Simulation summary

PBEsol gives a neutral N vacancy (site 2 of 2) in rhombohedral Hf₄CN₃ (space group #166) (periodic cell with 32 atoms) an average outward movement of the atoms coordinating the defect site of 0.042 Å and a largest host-atom relaxation distance of 0.043 Å.

LDA gives C on the N site in trigonal Ca₂NCl (space group #164) (1-in-9 replacement) a net μ_spin per cell of 1 μB and a maximum local spin moment of 0.578 μB.

WC gives Ru a mean density of states in a window of roughly ±0.2 eV centred on EF of 0.808 states/eV per atom and a Fermi velocity averaged over the Fermi surface of 6.703 10⁵ m/s.

LDA predicts that a (001) film of YN (about 12 Å thick) has a VBM depth below vacuum of 3.48 eV.

PBEsol gives monoclinic InScO₃ (space group #12) a shortest nearest-neighbor distance of 1.988 Å.

PBEsol gives a monoclinic CoNiAl₂(001) slab (space group #4) (9.1 Å slab) a mean distance to the closest neighbouring atom of 2.361 Å, a geometric slab thickness excluding atomic radii of 8.322 Å and a shortest nearest-neighbor distance of 2.327 Å.

PBE gives an E-phase TiNiSi(001) slab (14.1 Å slab) a mean density of states in a window of roughly ±0.2 eV centred on EF of 0.697 states/eV per atom.

LDA gives C15 ScIr₂ (space group #227) a mean density of states in a window of roughly ±0.4 eV centred on EF of 0.792 states/eV per atom.

PBEsol predicts that pyrite-type PtP2 (space group Pa-3) has an E_f of -0.79 eV atom⁻¹.

PBE+SOC gives Pd (space group Fm-3m) a mean density of states in a window of roughly ±0.2 eV centred on EF of 2.057 states/eV per atom and a Fermi velocity averaged over the Fermi surface of 2.882 10⁵ m/s.

PBEsol predicts that a rhombohedral NiAl(112̄0) slab (space group #166) (5.4 Å slab) has a WF of 4.35 eV. Experiment gives NiAl (Pm-3m) a work function of 4.8 eV (single crystal, (110) face).

PBEsol predicts that a rock-salt KF(001) slab (16.3 Å slab) (remark: doubtful) has a calculated lowest direct bandgap of 5.966 eV. As measured, bulk KF (rocksalt, Fm-3m) has a band gap of 10.7 eV.

PBE predicts that monoclinic PtPdF₈ (space group #5) has a volume per atom of 13.6 A^3/atom.

PBE gives an orthorhombic NiS₂(001) slab (space group #62) (11.1 Å slab) a specific surface energy of 0.34 J/m^2.

PBE0@PBE predicts that a neutral Te-on-Mo antisite (next to 6 Se) in MoSeTe (space group P-6m2) (24-atom cell) (remark: doubtful: the step to a band edge, which was taken from another method's bands, may not hold here) has a calculated largest gap near EF of 0.763 eV and a calculated electronic gap between occupied and empty levels of 0.763 eV.

PBEsol predicts that TiWO5 (space group Pmn21) has a bulk modulus B0 of 152 GPa.